{"compound": "TlAgCa2Br6", "space_group": "R3, No. 146", "method": "r2SCAN+rVV10 shifted to the HSE06 gap", "refractive index at 589 nm (across c)": 1.97, "refractive index at 589 nm (along c)": 1.94}
{"compound": "Ti6Rh7Al16", "space_group": "Fm-3m, No. 225", "method": "r2SCAN", "volume [Å³ per atom]": 15.1}
{"compound": "Zr2P3S", "space_group": "P4mm, No. 99", "method": "r2SCAN", "volume [Å³ per atom]": 17.0}
{"compound": "SrPt6B4", "space_group": "P-3m1, No. 164", "method": "r2SCAN", "states at the Fermi level [per eV per atom]": 0.27}
{"compound": "BaSrAgZn", "space_group": "F-43m, No. 216", "method": "r2SCAN", "interband ε2 (0.5 eV)": 78, "interband ε2 (0.75 eV)": 31, "interband ε2 (1 eV)": 13, "interband ε2 (1.25 eV)": 8.9, "interband ε2 (1.5 eV)": 7.8, "interband ε2 (2 eV)": 6.6}
{"compound": "Mn2Rh5SnB2", "space_group": "P4/mbm, No. 127", "method": "r2SCAN", "states at the Fermi level [per eV per atom]": 0.19}
{"compound": "La6OsO12", "space_group": "R-3, No. 148", "method": "r2SCAN", "field gradient Vzz (La) [×10²¹ V/m²]": -20.6, "field gradient's asymmetry (La)": 0.61, "quadrupole coupling size (La) [MHz]": 103, "highest NQR line (La) [MHz]": 21.1}
{"compound": "La2Pt4GaGe3", "space_group": "P-4m2, No. 115", "method": "r2SCAN", "volume [Å³ per atom]": 19.5}
{"compound": "OsClF3", "space_group": "P-1, No. 2", "method": "r2SCAN+rVV10", "energy above hull [meV/atom]": 29, "cohesive energy [eV/atom]": 4.07, "density [g/cm³]": 5.70, "formation energy with spin-orbit coupling [eV/atom]": -1.560}
{"compound": "LaNbB4", "space_group": "P6/mmm, No. 191", "method": "r2SCAN", "formation energy [eV per atom]": -0.63}
{"compound": "Fr3WF7", "space_group": "P4/mbm, No. 127", "method": "r2SCAN+U", "mean Bader charge (Fr) [e]": 0.94, "mean Bader charge (W) [e]": 2.72, "mean Bader charge (F) [e]": -0.79}
{"compound": "Li2MoCl6", "space_group": "R-3, No. 148", "method": "r2SCAN+U+rVV10", "volume [Å³ per atom]": 21.4}
{"compound": "K4Au2BiSb", "space_group": "Amm2, No. 38", "method": "r2SCAN+rVV10", "distance to the next valence band [eV]": 0.50}
{"compound": "Ti2Ir5AlB2", "space_group": "P4/mbm", "method": "r2SCAN", "mean Bader basin volume (Ti) [Å³]": 9.2, "mean Bader basin volume (Ir) [Å³]": 18.5, "mean Bader basin volume (Al) [Å³]": 4.3, "mean Bader basin volume (B) [Å³]": 6.3}
{"compound": "BiGa2Al(BO3)4", "space_group": "C2, No. 5", "method": "HSE06", "calculated least direct gap [eV]": 5.57, "calculated band gap with spin-orbit coupling [eV]": 4.37, "calculated least direct gap with spin-orbit coupling [eV]": 4.43}
{"compound": "NiPt5Ga2", "space_group": "Pbam, No. 55", "method": "r2SCAN", "states at Fermi level with spin-orbit coupling [per eV per atom]": 0.46}
{"compound": "Pb2AsI", "space_group": "R-3m", "method": "r2SCAN+rVV10", "interband ε2 (3 eV)": 34, "interband ε2 (5 eV)": 4.4}
{"compound": "ZnIn2Te2Se2", "space_group": "P1, No. 1", "method": "r2SCAN+rVV10", "elastic constant (C11) [GPa]": 47.3, "elastic constant (C12) [GPa]": 29.2, "elastic constant (C13) [GPa]": 27.2, "elastic constant (C22) [GPa]": 50.3, "elastic constant (C23) [GPa]": 26.6, "elastic constant (C33) [GPa]": 51.0}
{"compound": "La2MgAg4Zn3", "space_group": "P-4m2", "method": "r2SCAN", "shear modulus [GPa]": 15.8, "Young's modulus [GPa]": 44.1, "Poisson ratio": 0.39, "density [g/cm³]": 7.15, "hydrostatic bulk modulus [GPa]": 68.3, "universal anisotropy index": 1.1}
{"compound": "Ag2MnAsS4", "space_group": "I-4, No. 82", "method": "HSE06", "calculated least direct gap [eV]": 0.69}
{"compound": "KBrCl2", "space_group": "P21/c, No. 14", "method": "r2SCAN+rVV10", "formation energy [eV per atom]": -1.26}
{"compound": "Ca3LaB24", "space_group": "Cmmm, No. 65", "method": "r2SCAN", "states at the Fermi level per eV per atom of its element (Ca 3d)": 0.11, "states at the Fermi level per eV per atom of its element (La 5d)": 0.29, "states at the Fermi level per eV per atom of its element (La 4f)": 0.064, "states at the Fermi level per eV per atom of its element (B 2p)": 0.032}
{"compound": "KInZrCl6", "space_group": "P-31c", "method": "r2SCAN+rVV10", "electron mass (in the ab plane) [m_e]": 2.2, "electron mass (along c) [m_e]": 1.4}
{"compound": "RhTi6S12", "space_group": "C2/m, No. 12", "method": "r2SCAN", "colour CIELAB (L*)": 66, "colour CIELAB (a*)": 3, "colour CIELAB (b*)": 1, "colour CIELAB (C*)": 3}
{"compound": "AuSn4Te5", "space_group": "I4/mmm, No. 139", "method": "r2SCAN+rVV10", "wavelength (dip in reflectance) [nm]": 480, "reflectance (dip in reflectance) [%]": 67}
{"compound": "Y3GaS6", "space_group": "Cmc21, No. 36", "method": "r2SCAN + SOC", "r2SCAN gap with the coupling [eV]": 2.50, "experimental value": "band gap 2.88 eV (powder, optical absorption edge)"}
{"compound": "RbFe(SO4)2", "space_group": "P-3, No. 147", "method": "r2SCAN+U", "net magnetic moment [μB per atom]": 0.00}
{"compound": "MnInZrSe3", "space_group": "Cmcm, No. 63", "method": "r2SCAN", "bulk modulus [GPa]": 33}
{"compound": "TiNi6Ga", "space_group": "P4/mmm, No. 123", "method": "r2SCAN", "mean Bader charge (Ti) [e]": 1.46, "mean Bader charge (Ni) [e]": -0.32, "mean Bader charge (Ga) [e]": 0.45}
{"compound": "Y6Ge2SbSe3", "space_group": "C2/m", "method": "r2SCAN+rVV10", "states at Fermi level with spin-orbit coupling [per eV per atom]": 0.18}
{"compound": "Ir2In3", "space_group": "P-3m1", "method": "r2SCAN", "elastic constant (C11) [GPa]": 218, "elastic constant (C12) [GPa]": 119, "elastic constant (C13) [GPa]": 101, "elastic constant (C33) [GPa]": 273, "elastic constant (C44) [GPa]": 49.3, "elastic constant (C14) [GPa]": -5.6}
{"compound": "La2NiZn5", "space_group": "Cmcm, No. 63", "method": "r2SCAN", "width of hyperbolic range [eV]": 0.00, "mean interband ε2 from 800 to 2500 nm": 57}